Computed values

In the lab, AlN (Fm-3m) shows a = 4.045 Å (powder). In the lab, AlN (P63mc) shows a density of 3.2 g/cm³ (theoretical density). With DFT (r2SCAN), we obtain for AlN [#225] a unit-cell parameter a of 4.034 angstrom, a mass density of 4.148 g/cc, a mean NN distance of 2.017 angstrom and a mean bond length at the Al site for 6-fold coordination of 2.017 angstrom.
Calculations on TaMoW6 [P4/mmm] with LAK yield a heat of formation of -0.05 eV per atom.
With PET-OMat-S (machine-learned potential), we obtain for HfNbRuN3 [#149] a lowest zone-centre optic mode frequency (negative when imaginary) of -38.07 cm⁻¹.
Calculations on BaMgGeSe4 [#125] with PET-OMAD-S+D3(BJ) (machine-learned potential) yield a bulk modulus B of 28 GPa.
Calculations on Hf3ZrN2S2 [#156] with DFT (PBEsol) yield an atomic volume of 14.1 A^3/atom.
With SevenNet-0 (machine-learned potential), we obtain for Cu2ZnPbS4 [#121] an atomic volume of 21.2 A^3/atom.
With DFT (r2SCAN), we obtain for VWO5 [#38] (same cell size and shape as RuWO5) a net magnetization of 0.13 μB/atom.
Calculations on MoCu [#38] with hybrid DFT (HSE06) yield a calculated electronic band gap of 0.00 eV.
With hybrid DFT (HSE06), we obtain for Ti [#191] (remark: without LO-TO splitting) a highest Γ-point phonon frequency of 251 cm⁻¹.
Calculations on Hg4C4PN7 [#1] with r2SCAN+rVV10 yield a heat of formation of 0.39 eV per atom.
With DFT (PBEsol), we obtain for Zn5Se3STe [#8] (+2% biaxial (001) strain at constant perpendicular cell length) (remark: doubtful) an ε(0) of 11.2.
With hybrid DFT (HSE06), we obtain for GaAl2B2N5 [#160] (-2.25% biaxial (0001) strain at constant perpendicular cell length) a calculated minimum direct band gap of 4.968 eV.